Simulation summary

orthorhombic ZnGeAsP (space group I212121)
functional: r²SCAN
crystal density: 4.784 g/cm3
average nearest-neighbor distance: 2.375 Å
lattice constant a: 5.535 Å
b: 5.574 Å
cell length c: 10.98 Å
mean bond length at the As site for 4-fold coordination: 2.431 Å

HfNbCN (space group R3m), Zr substituting for Nb, 1 in 7
functional: PET-OMat-S (machine-learned potential)
substitution energy: -1.3 eV

ZrP2 (space group Pnma), (010) surface, 5.2 Å film
functional: PBEsol
D(E) averaged from about 0.2 eV below to about 0.2 eV above EF: 0.244 states/eV per atom

tetragonal Ru2Al3 (space group I4/mmm), (001)-oriented surface, 14.2 Å film
functional: LDA
remark: doubtful: it includes the strain energy of another functional's geometry
specific surface energy: 1.5 J m-2

monoclinic FePtSi2 (space group P21), (001)-oriented surface, 9.4 Å film
functional: WC
remark: doubtful: it includes the strain energy of another functional's geometry
specific surface energy: 2.0 J m-2

Hf3P2 (space group Pnma)
functional: PBEsol
lattice constant a: 10.09 Å
b: 3.554 Å
cell length c: 9.759 Å
experimental value: a = 10.128, b = 3.571, c = 9.868 Å (293 K, diffraction, on the paper's own axes)

trigonal Zn4Hg4S4TeSe3 (space group P3m1)
functional: r²SCAN
remark: doubtful: it includes the strain energy of another functional's geometry
mixing enthalpy with respect to P3m1 ZnHgSSe and P3m1 ZnHgSTe: 1.482 meV atom⁻¹

trigonal Mg3Cd3S5Se (space group P3m1), neutral hydrogen interstitial, 36-atom cell, from the pure elements
functional: MACE-MPA-0+D3(BJ) (machine-learned potential)
defect formation energy: 0.8 eV

trigonal La3LuO6 (space group P3m1)
functional: PET-OMat-S (machine-learned potential)
mean atomic volume: 16 Å³ per atom

orthorhombic CsAuSe (space group Cmcm), neutral cesium vacancy defect, 24-atom cell
functional: TPSS
computed largest energy gap near the Fermi level: 2.034 eV
computed highest occupied to lowest unoccupied eigenvalue gap: 0.000 eV

tetragonal CuInTe2 (space group I-42d), (110)-oriented surface, 6.5 Å film
functional: PBEsol
specific surface energy: 0.4 J m-2

orthorhombic Zr2TaAu (space group Ama2)
functional: EAM (force field)
mean atomic volume: 21 Å³ per atom

MnP, thin (100)-oriented layer, about 8 Å thick, with Te for the outermost P
functional: PBEsol
work function: 4.5 eV

zincblende InSb (space group F-43m), neutral indium vacancy defect, 32-atom cell, In-rich
functional: PET-OMat-S (machine-learned potential)
defect formation energy: 2.1 eV

monoclinic In3GaN2As2 (space group Pm)
functional: PBEsol
crystal density: 6.209 g/cm3
average nearest-neighbor distance: 2.229 Å
lattice constant a: 6.330 Å
b: 3.741 Å
cell length c: 6.687 Å
cell angle beta (conventional cell): 90.94 degrees

rhombohedral Al3In (space group R-3m), neutral indium antisite on the aluminum site, under -1.5% of biaxial strain in the (111) plane, 36-atom cell
functional: PBE
average outward displacement of the defect's nearest neighbors: 0.093 Å
maximum displacement of a host atom from its unrelaxed position: 0.170 Å

tetragonal YRu2Si2 (space group I4/mmm)
functional: PBEsol
D(E) averaged from about 0.2 eV below to about 0.2 eV above EF: 0.531 states/eV per atom

triclinic Ba2NaAgCu2O4 (space group P-1)
functional: MACE-MPA-0 (machine-learned potential)
remark: doubtful: the cell and its end members may not have kept one structure
mixing enthalpy with respect to C2/c BaAgCuO2 and C2/c BaNaCuO2: -20.14 meV atom⁻¹

HfTi3O8 (space group Pm)
functional: PBE
E_form: -3.1 eV atom⁻¹

orthorhombic YSc2In2N5 (space group Imm2), (010)-oriented surface, 4.6 Å film
functional: PBE
computed minimum direct energy gap: 1.114 eV

cubic TiNbCo4 (space group F-43m)
functional: PBE
lattice constant a: 6.677 Å

rhombohedral ZrNbCN (space group R3m), (11-20)-oriented surface, 9.6 Å film
functional: rev-vdW-DF2
work function: 3.5 eV

trigonal Ta2VC3 (space group P-3m1), (10-10)-oriented surface, 5.4 Å film
functional: vdW-DF-C09
D(E) averaged from about 0.2 eV below to about 0.2 eV above EF: 0.395 states/eV per atom

InGaN2 (space group I-42d), (110) surface, 3.4 Å film
functional: HSE06@PBE
VBM depth below vacuum: 6.3 eV